Nowotny–Juza LiZnAs / PBEsol / shear modulus (Hill average) 44.00 GPa / Young's modulus (Hill average) 106.2 GPa / elastic constant C11 110.0 GPa / elastic constant C12 35.59 GPa / elastic constant C44 49.19 GPa
VMoO5 (space group P4/n) / PBE+U / volume 15.0 Å³ per atom; vs experiment: volume 13.30 Å³/atom (diffraction)
body-centered cubic Nb / CHGNet 0.3.0 (machine-learned potential) / longitudinal speed of sound in a polycrystal 4.161 km/s / transverse speed of sound in a polycrystal 1.076 km/s / elastic Debye temperature 138.4 K; vs experiment: longitudinal speed of sound 5.07 km/s, transverse speed of sound 2100 m/s, or 2.1 km/s (bcc), Debye temperature 275 K (low-temperature value)
ZrVO4 (space group Pmc2_1), in the unit cell of TiVO4 / HSEsol / largest spin moment on one atom 0.754 μB
KLaHf2O6 (space group Amm2) / SevenNet-0+D3(BJ) (machine-learned potential) (remark: without LO-TO splitting) / highest zone-center phonon 766 cm⁻¹
Cd2ZnSeTe2 (space group Imm2) / r2SCAN / electron effective mass 0.10 electron masses
YScInN3 (space group P-3m1), P-3m1 atomic arrangement with 33% mixed pairs / PBEsol / hole mass (harmonic mean over directions) 0.437 m_e / energy relative to the P3m1 order 0.134 meV/atom
Co2SSb2O (space group Pm), +0.75% biaxial strain parallel to (010) / PBE / longest distance from S to its first shell of neighbours 2.494 Å / strain normal to the (010) plane -0.628 %
orthorhombic MgGeN2 / r2SCAN+rVV10 / computed smallest direct gap 3.494 eV; vs experiment: MgGeN2 (Pna21): band gap 4.28 eV (film, optical transmittance)
ZrMnCu2 (space group P4mm) / r2SCAN / magnetic moment 0.88 μB per atom
PbZrO2Se (space group P4mm), +1% biaxial strain parallel to (100) / PBE / hole mass (harmonic mean over directions) 0.646 m_e / energy relative to the unstrained cell 1.647 meV/atom / mean in-plane stress, positive in tension 1.361 GPa
YLaSi2O7 (space group C2) / MACE-MPA-0 (machine-learned potential) / shear modulus (Hill average) 46.71 GPa / Young's modulus (Hill average) 124.1 GPa / Poisson's ratio (Hill average) 0.329 / longitudinal speed of sound in a polycrystal 6.568 km/s / transverse speed of sound in a polycrystal 3.319 km/s / elastic Debye temperature 458.6 K
TaNb4CN4 (space group Amm2) / optB88-vdW / density of states within about 0.2 eV of the Fermi level 0.327 states/eV per atom
Li2VFeS4 (space group C2/m) / PBEsol / density of states within about 0.2 eV of the Fermi level 0.688 states/eV per atom / spin polarisation near the Fermi level 1.52 % / largest spin moment on one atom 1.056 μB
Co2Al5 (space group P63/mmc), -1.5% biaxial strain in the (0001) plane / PBEsol / density of states within about 0.4 eV of the Fermi level 0.271 states/eV per atom / energy relative to the unstrained cell 5.752 meV/atom / mean in-plane stress, positive in tension -4.603 GPa
Sr2FeB6O12 (space group P-1) / PBE+U / computed gap between filled and empty bands at the mesh's k-points, which can be wider than the band gap (0 if under 0.1 eV) 3.91 eV
Ga2AlBAs4 (space group Pm) / GFN1-xTB (tight binding) / volume 20.3 Å³ per atom
SiSn (space group C2/c) / PBE / volume 27.4 Å³ per atom
InGaSb2 (space group F-43m) / PBEsol / energy relative to the P-4m2 order 5.755 meV/atom
InBSbAs (space group R3m) / PET-MAD-S 1.6 (machine-learned potential) / lowest optical phonon at the zone centre (negative if imaginary) 27.28 cm⁻¹
NbWTi2O8 (space group Immm), uniaxial [100] strain of +4.5%, laterally clamped / LDA / computed band gap 0.00 eV
KFeNiF5 (space group Imma) / r2SCAN / largest spin moment on one atom 3.980 μB
Pd2GeSi (space group Pmc2_1), sheared by +0.75% between the [001] and [010] axes / PBE / density of states within about 0.2 eV of the Fermi level 0.254 states/eV per atom / energy relative to the unstrained cell 0.237 meV/atom / shear stress 0.623 GPa
Co3Pd2 (space group I4/mmm), ferromagnetic (100) sheets with alternating magnetization / PBEsol / density 10.72 g/cm³ / mean distance to the nearest neighbour 2.513 Å